cubic HfPbO3, at 12 GPa by LDA (VWN) => computed band-gap energy 2.39 eV [observed: HfPbO3 (perovskite, Pbam) at ambient pressure: band gap = 3.4 eV (optical measurement)]
GeF2 [No. 19], +3% [001] uniaxial strain by rev-vdW-DF2 => computed band-gap energy 4.09 eV
PbTiO3 [Pm-3m], on the lattice of PbHfO3 by DFT (PBEsol) => computed band-gap energy 1.62 eV
AlB5P6 [Amm2], at 6 GPa by DFT-LDA => computed band-gap energy 0.00 eV
FeSi-type RuSi [No. 198] by HSE06@PBE (remark: doubtful: the step to a band edge, which was taken from another method's bands, may not hold here) => computed band-gap energy 0.34 eV [observed: band gap = 0.31 eV (activated resistivity)]
K3Cl2Br [No. 187], P-6m2-type order, 38% pairs of dissimilar atoms by HSE06 hybrid DFT => computed band-gap energy 5.53 eV
TiVI6 [P-31m], -0.5% uniaxial strain along [0001] by DFT (PBE) => computed band-gap energy 0.00 eV
NaCl-type NaH, -2.4% [001] uniaxial strain by DFT-LDA => computed band-gap energy 3.45 eV